First-principles data

Compound; Symmetry; Case; Theory; Remark; Result; experiment
Be2Br3Cl; P1; -; SevenNet-l3i5+D3(BJ) (machine-learned potential); -; volume 24.8 Å³ per atom; -
Na2InAlSe3S; P1; -; r2SCAN+SOC; -; volume 27.2 Å³ per atom; -
KNbO3; P4mm; -1.5% uniaxial strain along [001]; LDA; "doubtful; without LO-TO splitting"; top optical phonon 534 cm⁻¹; unstrained KNbO3 (orthorhombic perovskite, Amm2): highest zone-centre phonon = 602 cm⁻¹ (ceramic, 300 K, Raman scattering)
Al4TeS3; Cm; -; PET-MAD-S 1.6+D3(BJ) (machine-learned potential); -; energy of formation -0.86 eV per atom; -
Rb2ThAu2Te4; C2/m; constrained to the K2ThAu2Te4 lattice; r2SCAN; doubtful; static permittivity 11.9; -
IrSnSe4; C2/m; -; r2SCAN+D3(BJ); -; volume 23.1 Å³ per atom; -
β-arsenic(III) telluride; R-3m; uniaxial [0001] strain of -3%; LDA; -; lowest optical phonon at the zone centre (negative if imaginary) 43.01 cm⁻¹; -
D022 VPt3; I4/mmm; -; AM05; -; energy of formation -0.47 eV per atom; formation enthalpy = -110 kJ/mol (direct synthesis calorimetry at 1473 K)
AlBN2; Pmc2_1; -1.2% isotropic strain within the (100) plane; HSE06; -; calculated band gap 5.79 eV; -
VMn2; C2/m; -; r2SCAN; doubtful; lowest optical phonon at the zone centre (negative if imaginary) 114.9 cm⁻¹; -
magnesium nitride chloride (Mg2NCl); R-3m; -; RPA@r2SCAN; -; energy of formation -1.41 eV per atom; -
BaSr3Ni4Si4; I4mm; +1.5% biaxial strain in the (100) plane; PET-OMAD-S (machine-learned potential); -; "energy relative to the unstrained cell 11.68 meV/atom; mean in-plane stress, positive in tension 0.349 GPa"; -
CuSn2; Fm-3m; constrained to the IrSn2 lattice; HSE06; -; lowest optical phonon at the zone centre (negative if imaginary) 123.0 cm⁻¹; -
Hf2SnS4TeSe; Cm; [100], [010] shear strain component = +3.38%; HSE06+D3(BJ); doubtful; calculated band gap 0.47 eV; -
Bi2AlO4F; C2/m; -; SevenNet-0 (machine-learned potential); -; volume 15.0 Å³ per atom; -
Pb2SnS2Te; P-3m1; -; MACE-MPA-0 (machine-learned potential); -; bulk modulus 45 GPa; -
Hf4Al2CB; P-3m1; -; LDA; -; density of states within about 0.2 eV of the Fermi level 0.484 states/eV per atom; -
LuScTe; P4/nmm; -; r2SCAN; -; "resistivity from phonons at 300 K (in the basal plane) 36.61 μΩ cm; resistivity from phonons at 300 K (along c) 54.11 μΩ cm; electron-phonon coupling constant λ 0.334; electrons' mean free path at 300 K 4.500 nm"; -
CuSc2ZrO; P4/mmm; -; HSE06; -; volume 16.4 Å³ per atom; -
Ti2MoZr6N3; C2/m; uniaxial [010] strain of -1%; r2SCAN; -; "lattice constant a 5.249 Å; lattice constant b 9.978 Å; lattice constant c 7.775 Å; density 6.437 g/cm³; mean distance to the nearest neighbour 2.127 Å; shortest distance from Mo to its first shell of neighbours 2.066 Å"; -
MgZn4Se2Te3; R3m; -; rev-vdW-DF2; doubtful: it includes the strain energy of another functional's geometry; energy of formation -0.60 eV per atom; -
TaPt6Si4; P-6m2; -; r2SCAN+SOC; -; energy of formation -0.53 eV per atom; -
AgCu2SbSe4; I-42m; -; r2SCAN; -; energy of formation -0.21 eV per atom; -
La2FeCoO6; R-3; -; r2SCAN+rVV10; -; energy of formation -2.76 eV per atom; -
NbZr3; Pmm2; -; HSE06; -; "density of states within about 0.2 eV of the Fermi level 0.804 states/eV per atom; mean Fermi velocity 4.345 10⁵ m/s"; -
LaPdSi; P-6m2; -; HSE06; -; "density of states within about 0.2 eV of the Fermi level 0.537 states/eV per atom; mean Fermi velocity 5.221 10⁵ m/s"; -
copper dialuminide (CuAl2); Cmmm; -; r2SCAN; -; "density of states within about 0.2 eV of the Fermi level 0.343 states/eV per atom; Drude plasma energy (mean over directions) 9.797 eV; resistivity times mean free path, ρλ (mean over directions) 6.540 10⁻¹⁶ Ω m²"; -
TaNb5Ru2; I4/mmm; -; r2SCAN; -; density of states within about 0.2 eV of the Fermi level 0.536 states/eV per atom; -
TlAuI2; C2/m; uniaxial [001] strain of -0.5%; PBEsol; -; calculated band gap 1.40 eV; -
PtAg3; P4/mmm; -; r2SCAN; -; bulk modulus 134 GPa; -
strontium tin oxide (SrSnO3); R-3; -; HSE06; -; calculated band gap 4.54 eV; SrSnO3 (Pnma): band gap = 3.9 eV (powder, 295 K, UV-Vis-NIR reflectance)
LiSbS2; Pnma; -; rVV10; -; calculated smallest direct gap 1.596 eV; -